compound & symmetry & system & experiment & method & remark & result \\
\hline
wurtzite SiGe & P63mc & - & - & revPBE & - & c$_{33}$ 172.0 GPa; c$_{44}$ 44.01 GPa \\
FeIr & R$\bar{3}$m & +3% biaxial strain in the (0001) plane & - & PBE & doubtful: the average over energy may be far from the value at the Fermi level itself, and can even change the other way & electronic DOS in a window of about ±0.4 eV centered on the Fermi energy 0.970 states/eV per atom \\
NbN & Fm$\bar{3}$m & on the lattice of HfN & NbN (Fm-3m): bulk modulus = 319 GPa (on a polycrystal) & PBE+SOC & - & B$_0$ 209 GPa \\
Ba$_3$Zr$_2$Te$_7$ & I4/mmm & - & - & SevenNet-0 (machine-learned potential) & without LO-TO splitting & ω$_{max}$(Γ) 159 1/cm \\